Simulation summary

Within DD-r2SCANH, trigonal RaSr2Se3 in P-3m1 is found to have a theoretical E_gap of 3.67 eV.
Within HSE, orthorhombic Zr2VN3 in Immm is found to have a magnetization M of 0.37 μB per atom.
AgGa4AlTe8 in P-42m was studied in HSE, where its min. optical phonon freq. at Γ (imag. as negative) equals 35.77 cm-1.
Os6AlSi in P4/mmm was studied in HSE, where its near-Fermi-level density of states (DOS, window half-width ≈ 0.2 eV) equals 1.116 states/eV per atom.
Within SevenNet-0+D3(BJ) (machine-learned potential), Na2TeO4 in I-42m is found to have a bulk elastic modulus of 22 GPa.
Within r²SCAN, cubic perovskite CsHgF3 (-2.4% biaxial strain in the (111) plane) is found to have a strain energy of 5.060 meV atom⁻¹ and an avg. in-plane stress (+ = tension) of -1.577 GPa.
Within HSE, AuInPd in F-43m is found to have a theoretical E_gap of 0.00 eV.
Within HSE, rhombohedral HgInSbSe in R3m is found to have a theoretical E_gap of 0.00 eV.
Within GGA-PBEsol, rhombohedral BaMg2Cu in R3m is found to have a c13 of 17.40 GPa, a c33 of 28.70 GPa, a c44 of 11.81 GPa, a free-carrier plasma energy averaged over all directions of 4.410 eV, a Drude ħω_p (ab-plane component) of 4.985 eV and an intraband plasma frequency ωp (E ∥ c) of 2.939 eV.
Within optPBE-vdW, tetragonal ZrTi2Ru in P4mm is found to have a near-Fermi-level density of states (DOS, window half-width ≈ 0.2 eV) of 1.337 states/eV per atom and an average vF of 2.708 10⁵ m/s.
Within HSE, trigonal Zr4Si2CN in P-3m1 (-2.25% biaxial strain in the (0001) plane) is found to have a volume per atom of 15.2 Å^3/atom.
tetragonal In3P2Sb in I-4m2 was studied in HSE, where its theoretical Eg^dir equals 0.624 eV.
Within TPSS, CdZnS2 in P3m1 (remark: doubtful: it includes the strain energy of another functional's geometry) is found to have an energy relative to the P63mc phase of -0.32 meV atom⁻¹.
Within HSE, hexagonal NaYO2 (sodium yttrium oxide) in P63/mmc (+2% uniaxial strain along [11-20]) is found to have a theoretical E_gap of 5.36 eV.
Within WC, rhombohedral Au2SiSb in R3m is found to have a near-Fermi-level density of states (DOS, window half-width ≈ 0.2 eV) of 0.451 states/eV per atom and an average vF of 8.561 10⁵ m/s.
Experiment gives PdSn2 (tetragonal, I41/acd) a Debye temperature of 172.2 K (calorimetric, low-temperature heat capacity). PdSn2 in Fm-3m was studied in PET-OMAD-S (machine-learned potential), where its longitudinal wave velocity of the polycrystalline aggregate equals 3.531 km s⁻¹, its transverse sound velocity vt of the polycrystalline aggregate equals 1.294 km s⁻¹ and its ΘD (elastic) equals 155.4 K.
Within GGA-PBEsol, ZnGa2GeN4 in Pm (remark: doubtful) is found to have an average electronic part of the relative permittivity of 6.253 and a direction-averaged n(0) of 2.501.
rhombohedral MgCdS2 in R3m (-0.75% biaxial strain in the (0001) plane) was studied in HSE06+BSE, where its real part of the complex refractive index at 589 nm with excitonic effects equals 2.472.
As measured, CuGaO2 (R-3m) at ambient pressure has a volume of 11.32 Å³/atom (diffraction). Within r²SCAN, delafossite copper gallium oxide (at 2.5 GPa) is found to have a volume per atom of 10.7 Å^3/atom.
triclinic NbS2F2 in P-1 (at 4 GPa) was studied in HSE06+D3(BJ) (remark: without LO-TO splitting), where its highest Γ-point phonon frequency equals 623 cm-1.
MAX-phase Zr2GaC was studied in N12, where its ΔEf equals -0.81 eV/atom.
Within HSE, Pb2SnGeAs4 in I-4 is found to have a volume per atom of 28.4 Å^3/atom.
Within optB88-vdW, monoclinic Tl2In3Cl2Br3 in Cm is found to have a volume per atom of 35.6 Å^3/atom.
rhombohedral MgZnSc4O8 in R3m (on the lattice of MgZnGa4O8) was studied in HSE06+BSE, where its binding energy Eb of the lowest-energy direct exciton equals 0.593 eV, its photon energy of the first optically allowed exciton resonance equals 5.139 eV and its real part of the complex refractive index at 589 nm with excitonic effects equals 2.000.
Within AM05, cubic Pt4Al3GaGe4 in P-43m is found to have a volume per atom of 17.3 Å^3/atom.
orthorhombic Ta2NbHfN4 in Pmm2 was studied in HSEsol, where its theoretical E_gap equals 0.00 eV.
Within r²SCAN, trigonal GaAl2PAs2 in P3m1 is found to have an a-axis lattice constant of 3.964 Å, a lattice parameter c of 9.702 Å, a mass density of 3.831 g/cc, a mean NN distance of 2.412 Å, a shortest bond length from P to its first coordination sphere of 2.375 Å and a maximum distance from P to its first-shell neighbors of 2.406 Å.
tetragonal InAg6Al in P4/mmm was studied in rMS-RPBEl, where its theoretical E_gap equals 0.00 eV.
NbNiB4 in Cmmm (on the lattice of ZrNiB4) was studied in GGA-PBEsol, where its near-Fermi-level density of states (DOS, window half-width ≈ 0.4 eV) equals 0.410 states/eV per atom.
CuGaCl4 in I-4 (+1% biaxial strain in the (001) plane) was studied in LMBJ, where its theoretical Eg^dir equals 2.737 eV.
In the lab, MgB2 (P6/mmm) shows a volume of 9.68 Å³/atom (diffraction). Within r2SCAN-L, AlB2-type MgB2 in P6/mmm is found to have a volume per atom of 9.4 Å^3/atom.
monoclinic InAlSe2 in C2/c was studied in PET-MAD-S 1.6 (machine-learned potential), where its volume per atom equals 27.2 Å^3/atom.